Compound  Space group  Functional  Result  experiment
orthorhombic Ga2BP3  Imm2, #44  M11-L  calculated minimum direct energy gap 1.641 eV  -
rhombohedral potassium hexafluorotantalate(V)  R-3m, #166  TASK  calculated minimum direct energy gap 7.758 eV  -
tetragonal BaCa4Te5  I4/mmm, #139  r²SCAN+rVV10  calculated minimum direct energy gap 1.779 eV  -
CaBi2SnO6  R3  HSE12  calculated minimum direct energy gap 4.805 eV; GH 31.29 GPa; Hill-averaged Young's modulus 79.52 GPa; C11 142.1 GPa; C12 79.78 GPa; C13 12.93 GPa  -
BAl2N3  Cc  r²SCAN+D4  calculated minimum direct energy gap 3.893 eV  -
FeSi-type ruthenium monosilicide  -  HSE  calculated minimum direct energy gap 0.875 eV  band gap 0.31 eV (activated resistivity)
rhombohedral ZnCd4S4Se  R3m, #160  M05  calculated minimum direct energy gap 3.167 eV  -
Pb4SSe2Te  P2/m  HISS  calculated minimum direct energy gap 0.683 eV  -